First-principles data

* rhombohedral Pd5Pt3 (R-3m, #166): r²SCAN modulus of rigidity 62.4 GPa, E-modulus 171 GPa, Poisson coefficient 0.37, ρ_calc 15.4 g/cm³, K 214 GPa, universal anisotropy index (5G_V/GR + KV/KR − 6) 0.80
* orthorhombic V15Au (Pmmm, #47): r²SCAN modulus of rigidity 63.4 GPa, E-modulus 172 GPa, Poisson coefficient 0.35, ρ_calc 7.32 g/cm³, K 194 GPa, universal anisotropy index (5G_V/GR + KV/KR − 6) 0.05
* cubic Ni4InSb12 (Im-3, #204): r²SCAN modulus of rigidity 34.6 GPa, E-modulus 90.7 GPa, Poisson coefficient 0.31, ρ_calc 7.59 g/cm³, K 79.4 GPa, universal anisotropy index (5G_V/GR + KV/KR − 6) 0.52
* Mg3MnNi8 (R3m): r²SCAN modulus of rigidity 72.9 GPa, E-modulus 187 GPa, Poisson coefficient 0.28, ρ_calc 6.55 g/cm³, K 143 GPa, universal anisotropy index (5G_V/GR + KV/KR − 6) 0.16
* cubic Ni7Zn6Ge2 (Fd-3m, #227): r²SCAN modulus of rigidity 57.9 GPa, E-modulus 155 GPa, Poisson coefficient 0.34, ρ_calc 8.58 g/cm³, K 159 GPa, universal anisotropy index (5G_V/GR + KV/KR − 6) 2.0 [measured: density 8.35 g/cm³ (filled Ni2Ti type, X-ray density, X-ray diffraction)]
* alpha′-Ag3In (Pm-3m, #221): r²SCAN modulus of rigidity 18.8 GPa, E-modulus 52.8 GPa, Poisson coefficient 0.40, ρ_calc 9.92 g/cm³, K 91.7 GPa, universal anisotropy index (5G_V/GR + KV/KR − 6) 7.0 [measured: Ag3In (alloy, P63/mmc): Young's modulus 82.3 GPa (303 K, nanoindentation)]
* monoclinic Nb2Se3 (C2/m, #12): r²SCAN modulus of rigidity 40.4 GPa, E-modulus 101 GPa, Poisson coefficient 0.24, ρ_calc 6.76 g/cm³, K 55.8 GPa, universal anisotropy index (5G_V/GR + KV/KR − 6) 1.7 [measured: Nb2Se3 (Mo2S3 type, P21/m): density 7.012 g/cm³ (X-ray density, X-ray diffraction)]
* hexagonal Sr2PdAuAs2 (P-6m2, #187): r²SCAN modulus of rigidity 33.8 GPa, E-modulus 86.9 GPa, Poisson coefficient 0.28, ρ_calc 7.17 g/cm³, K 63.0 GPa, universal anisotropy index (5G_V/GR + KV/KR − 6) 0.40
* monoclinic VSb2Se4 (C2/m, #12): r2SCAN+rVV10 modulus of rigidity 11.7 GPa, E-modulus 30.6 GPa, Poisson coefficient 0.31, ρ_calc 5.54 g/cm³, K 22.1 GPa, universal anisotropy index (5G_V/GR + KV/KR − 6) 10
* hexagonal Sc4SbS3 (P6_3/mmc, #194): r²SCAN modulus of rigidity 57.1 GPa, E-modulus 143 GPa, Poisson coefficient 0.25, ρ_calc 4.26 g/cm³, K 94.5 GPa, universal anisotropy index (5G_V/GR + KV/KR − 6) 0.45
* NdOs4P12 skutterudite: r²SCAN modulus of rigidity 120 GPa, E-modulus 297 GPa, Poisson coefficient 0.24, ρ_calc 7.98 g/cm³, K 188 GPa, universal anisotropy index (5G_V/GR + KV/KR − 6) 0.00
* cubic MgMnZn4 (F-43m, #216): r²SCAN modulus of rigidity 64.3 GPa, E-modulus 154 GPa, Poisson coefficient 0.20, ρ_calc 6.23 g/cm³, K 84.5 GPa, universal anisotropy index (5G_V/GR + KV/KR − 6) 0.13
* hexagonal Cs3Fe2Br9 (P6_3/mmc, #194): r2SCAN+U+rVV10 modulus of rigidity 8.9 GPa, E-modulus 22.5 GPa, Poisson coefficient 0.26, ρ_calc 4.47 g/cm³, K 15.9 GPa, universal anisotropy index (5G_V/GR + KV/KR − 6) 0.25
* BaV2TeO8 (P21/c): r²SCAN modulus of rigidity 21.5 GPa, E-modulus 54.9 GPa, Poisson coefficient 0.27, ρ_calc 4.55 g/cm³, K 38.1 GPa, universal anisotropy index (5G_V/GR + KV/KR − 6) 0.97
* cubic RuGe (Pm-3m, #221): r²SCAN modulus of rigidity 80.1 GPa, E-modulus 216 GPa, Poisson coefficient 0.35, ρ_calc 10.6 g/cm³, K 234 GPa, universal anisotropy index (5G_V/GR + KV/KR − 6) 1.6
* O3-NaTiS2 (R-3m): r²SCAN modulus of rigidity 43.3 GPa, E-modulus 106 GPa, Poisson coefficient 0.22, ρ_calc 3.05 g/cm³, K 63.5 GPa, universal anisotropy index (5G_V/GR + KV/KR − 6) 0.45